Calculated properties

## orthorhombic BaAg₂SiS₄ (I222)
HSE06 results
calculated least direct gap: 2.28 eV
observed: BaAg2SiS4 (I-42m): smallest direct gap = 2.7 eV (powder, diffuse reflectance)

## wulfenite (PbMoO₄) (I4₁/a)
r2SCAN results
shear modulus: 26 GPa
Young's modulus: 70 GPa
observed: shear modulus = 25 GPa (wulfenite, single crystal, 298 K, isotropic average), Young's modulus = 66 GPa

## LiPrS2 (R-3m)
HSE06 results
remark: 4f levels left out
calculated least direct gap: 3.45 eV
calculated band gap with spin-orbit coupling: 2.58 eV

## Rb3YF6 (I4/mmm)
r2SCAN results
density: 3.25 g/cm³
energy above competing phases: 113 meV/atom
cohesive energy: 4.62 eV/atom

## gibbsite Al(OH)3 (P21/c), (001) surface
r2SCAN+rVV10 results
ionization potential: 6.13 eV

## SiSeS (P21/c)
r2SCAN results
bulk modulus: 11 GPa

## orthorhombic TiVO₄ (C222₁)
HSE06 results
volume: 11.1 Å³/atom

## BSe2 (P21/c)
r2SCAN+rVV10 results
binding energy of chains: 125 meV/Å